Calculated properties

## (0 1 0) monoclinic InGa2Al2As5 surface [Cm, No. 8], 4.1 Å thick film
DFT (PBE) results
electron affinity: 3.64 eV

## tetragonal BaSrZr2O6 [I-42m, No. 121]
DFT (PBEsol) results
mean electron mass: 0.69 m_e

## trigonal Si2GeSn [P3m1, No. 156], neutral tin monovacancy (VSn), supercell size: 36 atoms
SCAN results
theoretical gap between filled and empty levels: 0.000 eV

## tetragonal NbTiO4 [P4/mmm, No. 123]
WC results
net moment: 0.16 μB/atom

## Sb2SeTe2 [Pm]
PBE+D3(BJ) results
mean spacing of the layers: 9.790 Å

## (0 0 1) CrB-type CaSi surface, 5.8 Å thick film
RPBE results
work function: 3.38 eV

## monoclinic In4AlP2As3 [C2, No. 5]
PBE0@PBE results
theoretical smallest direct gap: 1.797 eV

## monoclinic HfTiS2Se2 [P2/m, No. 10], two-dimensional structure, 1 ML
WC results
remark: doubtful: the gap is so narrow that the bands may be crossed or inverted
theoretical smallest direct gap: 0.066 eV

## cubic Sn4TeSe3 [Pm-3m, No. 221]
PET-MAD-S 1.6 (machine-learned potential) results
shear modulus (Hill average): 23.86 GPa
Young's modulus (Hill average): 60.95 GPa
Poisson's ratio (Hill average): 0.277
longitudinal speed of sound in a polycrystal: 3.576 km/s
transverse speed of sound in a polycrystal: 1.986 km/s
elastic Debye temperature: 214.8 K

## (10-10) wurtzite CdTe surface [P63mc, No. 186], 4.0 Å thick film
WC results
theoretical band gap: 1.69 eV
observed: CdTe (P63mc): band gap = 1.47 eV (film, UV-Vis absorption)

## tetragonal GeSiO4 [I-4, No. 82], antimony-on-germanium substitution (SbGe), 1 in every 5 substituted
BLYP+D3(BJ) results
net spin moment of the cell: 1 μB
largest spin moment on one atom: 0.342 μB

## monoclinic AlCl3 [C2/m, No. 12]
r2SCAN+D3(BJ) results
lattice constant a: 5.927 Å
lattice constant b: 10.26 Å
lattice constant c: 6.146 Å
density: 2.496 g/cm³
mean distance to the nearest neighbour: 2.321 Å
β of the conventional cell: 108.3 °
observed: a = 5.914, b = 10.234, c = 6.148 Å (diffraction structure refinement, on the paper's own axes), density = 2.48 g/cm³ (monoclinic, calculated from unit cell)

## monoclinic Sc3InAlN5 [Cm, No. 8], carbon-on-nitrogen substitution (CN) (next to 1 In and 5 Sc), 1 in every 15 substituted
r2SCAN meta-GGA results
remark: doubtful: the moment doesn't fit the electron count, so bands are partly filled on this k-mesh
net spin moment of the cell: 0.524 μB
largest spin moment on one atom: 0.198 μB

## (0 1 0) monoclinic HfTiO4 surface [P21/m, No. 11], 7.3 Å thick film
HSEsol results
theoretical smallest direct gap: 5.120 eV

## monoclinic Sn4S2Te5Se [Pm, No. 6]
PET-OMAD-S (machine-learned potential) results
remark: doubtful: it includes the strain energy of another functional's geometry
energy of formation: -0.19 eV/atom

## WC-type VN [P-6m2], (11-20) surface, 8.1 Å film
DFT (PBEsol) results
surface energy: 3.67 J/m2